DFT results

When Nb3VSn2 (Amm2) is calculated with r²SCAN, the density ρ is 8.550 g/cc, the mean nearest-neighbour (NN) spacing is 2.840 Å, the unit-cell edge length a is 4.933 Å, the lattice parameter b is 4.939 Å, the c is 9.040 Å and the V-site bond length averaged over the 14 nearest neighbours is 3.074 Å.
We ran GGA-PBEsol on InAl4P5 (R3m) (+1% biaxial strain in the (0001) plane) and found that its lowest zone-center optical phonon frequency (negative if imaginary) is 51.66 1/cm, its directionally averaged lattice thermal conductivity κ_L at 300 K is 30.68 W m⁻¹ K⁻¹, its basal-plane (⊥ c) lattice thermal conductivity at T = 300 K is 39.81 W m⁻¹ K⁻¹ and its mean phonon thermal conductivity κ_ph at 300 K, excluding phonon-isotope scattering is 30.72 W m⁻¹ K⁻¹.
When PtMg2Sr (#160) is calculated with r²SCAN, the resistivity–mean free path product in the basal plane is 12.76 10⁻¹⁶ Ω m² and the c-axis resistivity scaling figure of merit (ρ_0λ) is 20.52 10⁻¹⁶ Ω m².
We ran r²SCAN on NbNi6Ge (P-6m2) and found that its resistivity ρ at 300 K is 19.8 μΩ·cm.
When AlCuIrMg (#216) is calculated with rev-vdW-DF2, the volume is 14.1 Å³/atom.
We ran r²SCAN on V2HfWS8 (Pmm2) (remark: doubtful: it includes the strain energy of another functional's geometry) and found that its formation energy from the elements is -1.08 eV atom⁻¹.
We ran HSE06 on Ga2Cd3ZnSr2Si2 (#5) and found that its volume is 22.3 Å³/atom.
When In7P2As3Sb2 (#160) is calculated with r²SCAN (remark: without LO-TO splitting), the highest-frequency Γ mode without LO–TO splitting is 315 1/cm.
We ran HSE06 on Mg4GeSe5 (#87) and found that its m_e* is 0.15 mₑ.
When CoZrAs (#216) ((001) in-plane biaxial strain of +2.4%) is calculated with HSE06, the volume is 16.5 Å³/atom.
We ran SCAN on AlZnZr2 (#47) and found that its formation energy from the elements is -0.41 eV atom⁻¹.
When Pt4S3O (I-42m) is calculated with PET-OMAD-S (machine-learned potential), the volume is 16.7 Å³/atom.
When Sc2Se (#164) is calculated with revTPSS, the volume is 22.5 Å³/atom.
When MoCo2Nb2Ta (#65) is calculated with GGA-PBEsol, the average DOS within approximately ±0.2 eV of the Fermi level is 0.909 states/eV per atom, the Voigt–Reuss–Hill shear modulus is 68.41 GPa, the isotropic Young's modulus in the Voigt–Reuss–Hill (VRH) scheme is 186.6 GPa, the Hill-averaged Poisson ratio is 0.363, the polycrystalline longitudinal sound velocity is 5.383 km/s and the transverse wave speed c_T in a polycrystalline solid is 2.492 km/s.
We ran r²SCAN on Sn2Ge3S2Te3 (#8) (under uniaxial strain of -1% in the [100] direction) and found that its volume is 27.2 Å³/atom.
We ran HSE06+D3(BJ) on LaBr2 (#160) ((0001) in-plane biaxial strain of +2.4%) and found that its Fermi velocity averaged over the Fermi surface is 1.474 10⁵ m/s, its strain energy is 6.991 meV per atom and its mean in-plane stress σ_∥ (positive = tensile) is 1.416 GPa.
We ran r²SCAN on Zn3CdSe2Te2 (#6) ((010) in-plane biaxial strain of -3.6%) (remark: without LO-TO splitting) and found that its highest-frequency Γ mode without LO–TO splitting is 226 1/cm.
When Hg4SSe3 (#166) is calculated with rev-vdW-DF2, the volume is 23.6 Å³/atom.
When TaAlPb2O6 (#225) ((001) biaxial strain, ε_∥ = -3%, ε_⊥ = 0) is calculated with WC, the strain energy is 32.62 meV per atom and the mean in-plane stress σ_∥ (positive = tensile) is -15.68 GPa.
When Pb2Ni2BaO7 (#139) is calculated with SevenNet-0 (machine-learned potential) (remark: not the ground state), the Voigt–Reuss–Hill shear modulus is 51.62 GPa, the isotropic Young's modulus in the Voigt–Reuss–Hill (VRH) scheme is 136.5 GPa, the stiffness matrix element C11 is 216.8 GPa, the stiffness matrix element C12 is 80.79 GPa, the stiffness matrix element C13 is 85.89 GPa and the stiffness matrix element C33 is 209.4 GPa.
We ran optB86b-vdW on Rb2H2Te (#15) ((100) in-plane biaxial strain of +0.8%) and found that its computed minimum direct energy gap is 3.084 eV.
We ran CHGNet 0.3.0 (machine-learned potential) on In2Al2PAs3 (#12) and found that its volume is 21.8 Å³/atom.
We ran N12 on TiSiC2 (#156) (at a pressure of 9 GPa) and found that its volume is 10.7 Å³/atom.
When Ir3Ru (P4/mmm) is calculated with GGA-PBEsol, the ρ_ph(300 K) in the ab plane is 5.573 μΩ·cm, the phonon-limited resistivity along the c axis at 300 K is 6.188 μΩ·cm, the electron-phonon interaction constant lambda is 0.447 and the 300 K electron mean free path is 7.662 nm.
When ZnPd6Hf (#123) ((001) in-plane biaxial strain of +1.5%) is calculated with GGA-PBEsol, the volume is 15.0 Å³/atom.
We ran mBEEF on Pb2SrBaO6 (#44) and found that its volume is 15.5 Å³/atom.
When Al3IrMg2 (#194) is calculated with TASK, the average DOS within approximately ±0.4 eV of the Fermi level is 0.355 states/eV per atom.
When In2Sr2O5 (#12) is calculated with M06-SX, the computed minimum direct energy gap is 3.773 eV.
We ran GGA-PBEsol on In2Ga5P3Bi4 (#160) and found that its volume is 28.0 Å³/atom.
We ran GGA-PBEsol on PbTe (P63/mmc) and found that its highest Γ-point phonon frequency of the simulation cell is 107.8 1/cm.
When Zn3CdS4 (#38) ((001) in-plane biaxial strain of -0.8%) is calculated with HSE06, the computed minimum direct energy gap is 2.829 eV. As measured, Cd0.25Zn0.75S (alloy, P63mc) has a band gap of 3.2 eV (film, optical absorption).
When Ga3In3As2P4 (#25) is calculated with r²SCAN, the density ρ is 4.821 g/cc, the mean nearest-neighbour (NN) spacing is 2.463 Å, the unit-cell edge length a is 4.054 Å, the lattice parameter b is 4.054 Å, the c is 17.34 Å and the P-site bond length averaged over the 4 nearest neighbours is 2.473 Å.